Simulation summary

[LAK] PtCuAl [P3m1, No. 156], at a pressure of 9 GPa: density of states within about 0.2 eV of the Fermi level = 0.417 states/eV per atom, mean Fermi velocity = 7.417 10⁵ m/s
[DFT (LDA)] SrScSn2Si2 [Amm2]: volume = 22.3 Å³/atom
[DFT (LDA)] BP [Fmm2, No. 42]: volume = 15.9 Å³/atom [expt.: BP (F-43m): volume = 11.68 Å³/atom (diffraction)]
[HSE06@PBE] SiO2 [P6222], -2.4% biaxial strain in the (10-10) plane: theoretical smallest direct gap = 7.632 eV [expt.: unstrained SiO2 (P42/mnm): optical gap = 8.75 eV (single crystal, 290 K, optical absorption threshold)]
[DFT-PBEsol] NiAl₃ [R3̄m, No. 166], under uniaxial strain of +1.5% in the [0001] direction: density of states within about 0.2 eV of the Fermi level = 0.340 states/eV per atom, mean Fermi velocity = 6.616 10⁵ m/s
[MACE-MPA-0 (machine-learned potential)] ScPdSn [F4̄3m, No. 216], lattice parameters set to ThPdSn values (remark: without LO-TO splitting): highest zone-center phonon = 139 cm-1
[DFT-PBEsol] In₂AlP₂Sb [Imm2, No. 44], under uniaxial strain of +2% in the [001] direction (remark: doubtful: the gap is so narrow that the bands may be inverted): electron effective mass = 0.05 m_e
[DFT-PBE] B2 CoTi [Pm-3m]: density of states within about 0.2 eV of the Fermi level = 1.455 states/eV per atom, mean Fermi velocity = 2.991 10⁵ m/s, largest spin moment on one atom = 0.000 μB